Computed values

intermetallic AuGa [No. 62] by PBE → lattice constant a 6.169 Å, lattice constant b 3.713 Å, lattice constant c 6.442 Å, density 12.01 g/cm³, mean distance to the nearest neighbour 2.640 Å, shortest distance between two atoms 2.640 Å [experimental value: a = 6.267, b = 3.421, c = 6.397 Å (diffraction, on the paper's own axes)]
Ta2O5 (tantalum oxide) [No. 55], point defect N_{O} (site 1 of 3), sublattice concentration 1/20 by PBEsol → lattice constant a 5.721 Å, lattice constant b 11.97 Å, lattice constant c 3.584 Å, mean distance from the doped site to its 2 nearest neighbours 1.987 Å, change in volume per atom 0.739 %
CrSb2 [Pnnm] by PBEsol (remark: not the ground state) → lattice constant a 6.031 Å, lattice constant b 6.762 Å, lattice constant c 3.143 Å, density 7.657 g/cm³, mean distance to the nearest neighbour 2.654 Å, shortest distance between two atoms 2.654 Å [experimental value: a = 6.02 Å (γ oP6, on the paper's own axes), density 7.25 g/cm³ (loellingite, 80 K)]
cubic perovskite SrTiO3 by PBE → lattice constant a 3.941 Å, density 4.977 g/cm³, mean distance to the nearest neighbour 2.134 Å, mean distance from Ti to its 6 nearest neighbours 1.971 Å [experimental value: a = 3.905 Å (perovskite, 298 K), density 5.11 g/cm³ (cubic)]
rock-salt NbC [Fm-3m], Cl substituting for C, 6.25% Cl by r2SCAN → lattice constant a 4.533 Å, mean distance from the doped site to its 6 nearest neighbours 2.537 Å, change in volume per atom 3.526 %
KI (potassium iodide) [No. 71], point defect S_{I}, -2.25% biaxial strain in the (110) plane, 1/16 doping by PBEsol → lattice constant a 4.849 Å, lattice constant b 5.003 Å, lattice constant c 6.857 Å, mean distance from the doped site to its 6 nearest neighbours 3.336 Å, change in volume per atom -0.450 %
RuFeCoSi (ruthenium iron cobalt silicide) [No. 216] by LDA → lattice constant a 5.664 Å, density 8.918 g/cm³, mean distance to the nearest neighbour 2.452 Å, shortest distance between two atoms 2.452 Å [experimental value: a = 5.77 Å (powder X-ray diffraction)]
WMoN2 [P63/mmc] by PBE → lattice constant a 2.854 Å, lattice constant c 11.53 Å
ScAlO3 (scandium aluminum oxide) [No. 155] by PBEsol → lattice constant a 5.063 Å, lattice constant c 13.56 Å
TiPt3Si4 (titanium platinum silicide) [No. 6], point defect Ge_{Si} (site 2 of 4), sublattice concentration 1/16 by r2SCAN → lattice constant a 5.543 Å, lattice constant b 3.579 Å, lattice constant c 6.202 Å, mean distance from the doped site to its 8 nearest neighbours 2.665 Å, change in volume per atom 0.640 %
HfNbS4 (hafnium niobium sulfide) [No. 10] by PBE+D3(BJ) → lattice constant a 5.725 Å, lattice constant b 3.444 Å, lattice constant c 6.001 Å, density 5.609 g/cm³, mean distance to the nearest neighbour 2.486 Å, β of the conventional cell 90.25 °
ordered In0.5Al0.5Sb [No. 160], point defect Ge_{Sb} (next to 3 Al and 1 In), sublattice concentration 1/14 by PBEsol → lattice constant a 4.439 Å, lattice constant c 22.01 Å, mean distance from the doped site to its 4 nearest neighbours 2.528 Å, change in volume per atom -1.744 %